## PdGa (space group P213)
vdW-DF3-opt2 results
length of lattice vector a: 4.926 Å
lab value: a = 4.89 Å (powder X-ray diffraction)

## CaV<sub>2</sub>O<sub>6</sub> (space group C2/m, No. 12)
optB88-vdW results
length of lattice vector a: 9.898 Å
unit cell dimension b: 3.648 Å
lattice constant c: 7.155 Å
lattice parameter β: 104.82 deg
lab value: a = 10.063, b = 3.674, c = 7.04 Å (powder, synchrotron X-ray diffraction, on the paper's own axes)

## BaPd(IO<sub>3</sub>)<sub>4</sub> (space group P1, No. 1)
rev-vdW-DF2 results
length of lattice vector a: 5.729 Å
unit cell dimension b: 7.305 Å
lattice constant c: 8.005 Å
α: 105.59 deg
lattice parameter β: 93.54 deg
γ: 112.81 deg

## Tl<sub>6</sub>SI<sub>4</sub> (space group P4/mnc, No. 128)
GGA-PBEsol results
length of lattice vector a: 9.054 Å
lattice constant c: 9.561 Å
lab value: a = 9.176, c = 9.588 Å (293 K, diffraction)